Within vdW-DF-cx, TiNbW2Co8 (space group P3m1, trigonal) (under biaxial strain of +2.25% in the (11-20) plane) is found to have a N(E) within ~0.4 eV of E_F of 1.528 states/eV per atom, a spin polarisation near the Fermi level of -2.80 % and a maximum atom-resolved spin moment of 0.329 μB. Within rev-vdW-DF2, Pb2SSe (space group P4/nmm) is found to have a theoretical density of 7.809 g/cm3, a ⟨d_NN⟩ of 2.989 Å, an a-axis lattice constant of 4.287 Å, a cell parameter along the c axis of 12.16 Å and a mean bond length between the Pb site and its 3 nearest neighbours of 3.014 Å. Within EAM (force field), FeCo3 (space group P4/mmm, tetragonal) is found to have a volume of 11.2 Å3/atom. Within SevenNet-l3i5 (machine-learned potential), VGe3 (space group Pm-3n, cubic) is found to have an E_f of 0.21 eV per atom. Within MACE-MPA-0 (machine-learned potential), cubic perovskite SrNbO3 is found to have a volume of 13.6 Å3/atom. In experiments on SrNbO3 (Pnma), the volume is 13.07 Å³/atom (diffraction). Within DFT (r2SCAN), NiAgIn4 (space group I422, tetragonal) (+1% biaxial strain parallel to (001), zero out-of-plane strain) is found to have a N(E) within ~0.2 eV of E_F of 0.453 states/eV per atom, a strain-induced change in total energy of 2.296 meV atom⁻¹ and an average in-plane stress (tensile positive) of 1.722 GPa. CaCdPF (space group P4/nmm, tetragonal) was studied in WC (remark: doubtful), where its directionally averaged hole effective mass (harmonic mean) equals 0.420 m₀. RuIr (space group P-6m2, hexagonal) (+1% biaxial strain parallel to (10-10), zero out-of-plane strain) was studied in DFT-PBE, where its N(E) within ~0.2 eV of E_F equals 0.969 states/eV per atom, its average electron speed at the Fermi level equals 5.181 10⁵ m/s, its strain-induced change in total energy equals 6.772 meV atom⁻¹ and its average in-plane stress (tensile positive) equals 7.668 GPa. MgPbZr2S6 (space group Pmm2, orthorhombic) (under biaxial strain of +0.5% in the (100) plane) was studied in DFT-PBEsol, where its distance from zirconium to the furthest atom in its first coordination sphere equals 2.708 Å and its (100) out-of-plane strain equals -0.428 %. Sn2GeSiN4 (space group Cm, monoclinic) was studied in PET-OMat-S (machine-learned potential), where its bulk elastic modulus equals 111 GPa. spinel LiTi2O4 (space group Fd-3m, cubic) (under biaxial strain of +0.75% in the (001) plane) was studied in MACE-MPA-0 (machine-learned potential), where its volume equals 10.8 Å3/atom. When unstrained LiTi2O4 (Fd-3m) is measured, the volume is 10.55 Å³/atom (diffraction). La3Sc3Tl2C2 (space group P-4m2) was studied in PET-OMat-S (machine-learned potential), where its E_f equals -0.38 eV per atom.